DFT results

According to HSE06, TmFeO3 (Pnma) has a volume per atom of 11 Å3/atom. In the lab, TmFeO3 (Pnma) shows a volume of 11.10 Å³/atom (diffraction).

According to AM05, USi$_{2}$ (I4$_{1}$/amd) has a formation energy per atom of -0.3 eV atom⁻¹. As measured, it has a formation enthalpy of -128.1 kJ/mol, or -0.4425 eV/atom (tellurium reaction calorimetry).

According to revTPSS, MnRu$_{2}$Ge (Fm$\bar{3}$m) has a lattice constant a of 5.934 Å. In the lab, it shows a = 5.985 Å (powder).

According to LC-ωPBE, antifluorite Na$_{2}$Se (on the r2SCAN+rVV10 structure) has a theoretical VBM–CBM gap of 7.6 eV.

At the revPBE+D3 level, åkermanite (MgCa$_{2}$Si$_{2}$O$_{7}$) (remark: of the electrons alone, at long wavelengths) shows a RI of 1.70 and a refractive index anisotropy (Δn) of 0.0119. In experiments on MgCa2Si2O7 (P-421m), the refractive index is 1.633 (akermanite, single crystal, at 589 nm, single listed index) and the size of the birefringence is 0.006 (åkermanite).

According to r2SCANh, BaV$_{2}$O$_{6}$·H$_{2}$O (P2$_{1}$2$_{1}$2$_{1}$) has an elastic stiffness coefficient c$_{33}$ of 33.3 GPa, an elastic stiffness coefficient c$_{44}$ of 15.5 GPa and an elastic stiffness coefficient c$_{66}$ of 27.9 GPa.

According to optB86b-vdW, K$_{2}$MgC$_{2}$O$_{6}$ (R$\bar{3}$m) has a bulk modulus K of 63 GPa. Experiment gives it a bulk modulus of 57 GPa (single crystal, synchrotron single-crystal XRD in a diamond-anvil cell).

According to vdW-DF2, B1 ZrC has a P-wave velocity of 7.97 km/s, a v$_{T}$ of 4.86 km/s and a characteristic Debye temperature Θ of 667 K. In experiments on it, the longitudinal speed of sound is 8.24 km/s (298 K) and the Debye temperature is 649 K (calorimetric, per gram-atom of alloy, low-temperature heat capacity).

According to r²SCAN, D019 CdMg$_{3}$ has a v$_{T}$ of 2.66 km/s.

At the r²SCAN level, Bi$_{3}$CsSe$_{5}$ (Pnma) shows a formation energy per atom of -0.7 eV atom⁻¹.

At the MS2 level, Os (P63/mmc) shows a lattice constant a of 2.722 Å and a unit-cell edge length c of 4.299 Å. As measured, it has a = 2.73, c = 4.31 Å (hcp, 298 K).

At the r²SCAN level, YBCO (Ba2YCu3O7) shows a bulk modulus K of 126 GPa. Experimentally, it has a bulk modulus of 72.5 GPa (200 K, bulk YBCO with microcracks).

At the BEEF-vdW, with its ensemble's spread level, zvyagintsevite (PbPd$_{3}$) shows a formation energy per atom of -0.3 eV atom⁻¹. In experiments on PbPd3 (Pm-3m), the formation enthalpy is -118.4 kJ/mol (high-temperature direct synthesis calorimetry).

According to SCAN, AlB2-type CrB2 (P6/mmm) has a P-wave velocity of 9.74 km/s, a v$_{T}$ of 6.15 km/s and a characteristic Debye temperature Θ of 1005 K. Experiment gives CrB2 (P6/mmm) a Debye temperature of 545 K (calorimetric, low-temperature specific heat).

At the G0W0@r2SCAN, plus r2SCAN's shift by spin-orbit coupling level, hexagonal GaInO$_{3}$ (on the r2SCAN structure) shows a theoretical VBM–CBM gap of 3.6 eV. In the lab, GaInO3 (β-Ga2O3 type, C2/m) shows a band gap of 3.3 eV (approximate).

According to r²SCAN, BaMn2P2 (I4/mmm) has a theoretical VBM–CBM gap of 0.5 eV.

At the optB86b-vdW level, TiS$_{3}$ (P2$_{1}$/m) shows a lattice constant a of 4.972 Å, a lattice constant b of 3.392 Å, a unit-cell edge length c of 8.793 Å and an interaxial angle β of 97.22 °. In experiments on it, a = 4.973, b = 3.405, c = 8.815 Å (powder XRD at room temperature, on the paper's own axes).

According to vdW-DF2, SnGa$_{4}$S$_{7}$ (Pc) has a lattice constant a of 7.558 Å, a lattice constant b of 6.600 Å, a unit-cell edge length c of 12.910 Å and an interaxial angle β of 106.31 °. In experiments on it, a = 7.269, b = 6.361, c = 12.408 Å (293 K, X-ray diffraction, on the paper's own axes).

According to HSE06, α-GaN has a lattice constant a of 3.189 Å and a unit-cell edge length c of 5.183 Å. In the lab, it shows a = 3.18, c = 5.16 Å.

At the r2SCAN+D3 level, zinc-blende InAs shows a bulk modulus K of 60 GPa. In the lab, it shows a bulk modulus of 60 GPa (zincblende).

At the SCAN level, corundum-type V$_{2}$O$_{3}$ shows a V spin moment of 1.40 μB. Measurements on V2O3 (R-3c) find an ordered moment of 1.2 μB (for V).

According to r2SCAN0, PrScO3 (Pnma) (on the r2SCAN structure) (remark: 4f levels left out) has a theoretical E$_{g}$^dir of 7.23 eV. As measured, it has a band gap of 4.74 eV.

At the BEEF-vdW level, thiospinel Cr$_{2}$FeS$_{4}$ shows a formation energy per atom of -0.7 eV atom⁻¹. When Cr2FeS4 (Fd-3m) is measured, the formation enthalpy is -488.4 kJ/mol (powder, 298.15 K, solid-state galvanic cell EMF).

According to r²SCAN, fluorite-type TbO$_{2}$ (4f electrons in the valence) has a lattice constant a of 5.265 Å. Measurements on it find a = 5.21 Å (CaF2 type (C1)).

According to HSEsol, LBO (LiB$_{3}$O$_{5}$) (Pna2$_{1}$) has a theoretical E$_{g}$^dir of 8.29 eV. When LiB3O5 (Pna21) is measured, the band gap is 7.78 eV (298 K, direct).

According to r2SCANh, NaInTe$_{2}$O$_{6}$ (Pbca) (on the r2SCAN structure) has a theoretical VBM–CBM gap of 4.3 eV.

At the r2SCAN0 level, zinc-blende GaP (F-43m) shows a G (polycrystalline average) of 61.4 GPa, a polycrystalline Young's modulus E of 151 GPa, a ν$_{iso}$ of 0.232, an elastic stiffness coefficient c$_{11}$ of 152 GPa, an elastic stiffness coefficient c$_{12}$ of 65.1 GPa and an elastic stiffness coefficient c$_{13}$ of 65.1 GPa. As measured, GaP (F-43m) has a shear modulus of 56 GPa (polycrystal, 298 K), a Young's modulus of 142 GPa, a Poisson's ratio of 0.244 (isotropic average of measured elastic constants), a C11 of 142 GPa (293 K) and a C12 of 62.53 GPa (zincblende, single crystal, 300 K, n-type, 1-8e16 cm-3).

According to rVV10, monoclinic CuF$_{2}$ has a Cu spin moment of 0.64 μB. Experiment gives it an ordered moment of 0.75 μB (for Cu, at 1.9 K, by neutron diffraction, on a powder).

According to MS2, antifluorite K$_{2}$Se (Fm$\bar{3}$m) has a lattice constant a of 7.660 Å. Experimentally, it has a = 7.692 Å (antifluorite).

According to PBEsol, Mo$_{3}$Al$_{2}$O$_{12}$ (P2$_{1}$/c) has an ε$_{∞}$ of 3.18.

At the HSE06+D3 level, witherite (BaCO3) (Pnma) shows a volume per atom of 15 Å3/atom. Experimentally, BaCO3 (Pnma) has a volume of 15.19 Å³/atom (diffraction).

According to rev-vdW-DF2, GaDy$_{4}$SbS$_{9}$ (Aea2) has a lattice constant a of 13.457 Å, a lattice constant b of 13.751 Å and a unit-cell edge length c of 13.980 Å. When GaDy4SbS9 (Aea2) is measured, a = 13.476, b = 13.81, c = 14.011 Å (293 K, diffraction, on the paper's own axes).